1. AlGa₃O₆ in Cm, uniaxial strain ∥ [001]: +2%, transverse dimensions constant: PBE hole mass (harmonic mean over directions) 3.464 m_e, energy relative to the unstrained cell 3.821 meV/atom, uniaxial stress, positive in tension 6.127 GPa
2. Nb₄AsP₃ in C2, (001) in-plane biaxial strain of +1.6%, no out-of-plane cell relaxation: PBEsol energy relative to the unstrained cell 11.46 meV/atom, mean in-plane stress, positive in tension 7.149 GPa
3. SnBi₄Te₇ in P3̄m1, (0001) in-plane biaxial strain of +1.5%, no out-of-plane cell relaxation: HSE06@PBE (remark: doubtful: the step to a band edge, which was taken from another method's bands, may not hold here) calculated smallest direct gap 0.549 eV
4. Mg₂CdHg₂Se₅ in I4̄m2: LDA (remark: without LO-TO splitting) highest zone-center phonon 306 cm-1
5. GeBr₄ in P2₁/c, pressurized to 2 GPa: r²SCAN+D3(BJ) lattice constant a 9.592 Å, lattice constant b 6.440 Å, lattice constant c 9.678 Å, density 4.448 g/cm³, mean distance to the nearest neighbour 2.273 Å, shortest distance from Br to its first shell of neighbours 2.270 Å [experiment: GeBr4 (P21/c): a = 10.183, b = 6.779, c = 10.292 Å (single crystal, 93 K, single-crystal X-ray diffraction, on the paper's own axes)]
6. MnFe₆Pt₂Pd in P4mm, -0.5% [001] uniaxial strain: SevenNet-l3i5 (machine-learned potential) (remark: doubtful: it relaxed to a cell whose proportions differ from the given one's by over 8%) volume 12.8 Å³/atom
7. SnSi₃O₈ in Immm: HSE06@PBE calculated band gap 5.58 eV
8. RuNiSi₄ in R3̄m: PBEsol formation energy -0.41 eV/atom
9. Ag₂GaAlO₄ in P6̄m2, -0.8% (101̄0) biaxial strain: PET-OMat-S (machine-learned potential) volume 11.8 Å³/atom
10. RuMn₃O₈ in Pm: MS2 (remark: not the ground state; doubtful: it includes the strain energy of another functional's geometry) formation energy -1.74 eV/atom
11. Sn3Sb2Te6 in C2/m, +0.5% biaxial strain in the (010) plane: PET-OMAD-S (machine-learned potential) volume 31.9 Å³/atom
12. InGa₃P₄ in P3m1: GFN1-xTB (tight binding) shear modulus (Hill average) 35.83 GPa, Young's modulus (Hill average) 92.14 GPa, elastic constant C11 120.2 GPa, elastic constant C12 49.98 GPa, elastic constant C13 38.16 GPa, elastic constant C33 153.5 GPa
13. Li₂AgIn in F4̄3m: MACE-MPA-0 (machine-learned potential) (remark: without LO-TO splitting) highest zone-center phonon 326 cm-1
14. CdZn₆O₇ in Imm2: PBE hole mass (harmonic mean over directions) 0.255 m_e
15. SrFe₂ZrO₆ in P4/mmm: r²SCAN density of states within about 0.2 eV of the Fermi level 0.450 states/eV per atom, spin polarisation near the Fermi level -51.24 %, largest spin moment on one atom 2.745 μB
16. Cd2AlIn3O8 in R-3m, +3.6% biaxial strain in the (0001) plane: PBE electron effective mass 0.15 m_e
17. Ni₂AlAs in Pmn2₁, -0.8% (001) biaxial strain: PBE longest distance from Al to its first shell of neighbours 2.796 Å, strain normal to the (001) plane 0.964 %
18. cubic SrTiO₃, uniaxial strain ∥ [001]: +3%, transverse dimensions constant: r²SCAN+D3(BJ) (remark: without LO-TO splitting) highest zone-center phonon 526 cm-1 [experiment: unstrained SrTiO3 (cubic perovskite, Pm-3m): highest zone-centre phonon = 544 cm⁻¹ (single crystal, 300 K, infrared ellipsometry)]
19. VNi2AlO6 in R3: MACE-MPA-0 (machine-learned potential) lowest optical phonon at the zone centre (negative if imaginary) 176.4 cm⁻¹
20. Mg₃ZnO₄ in Pm3̄m: PBE volume 9.8 Å³/atom
21. α-quartz GeO₂: WC formation energy -1.58 eV/atom [experiment: formation enthalpy = -550 kJ/mol (298 K, thermochemical tables)]
22. Ga₂AlSb₃ in Imm2, uniaxial strain ∥ [100]: +3%, transverse dimensions constant: MACE-MPA-0 (machine-learned potential) energy relative to the unstrained cell 7.300 meV/atom, uniaxial stress, positive in tension 2.540 GPa
23. Li₃Zn₂Bi₂ in C2/m: vdW-DF density of states within about 0.2 eV of the Fermi level 0.274 states/eV per atom
24. AlB₇N₈ in Imm2: optB88-vdW calculated smallest direct gap 2.848 eV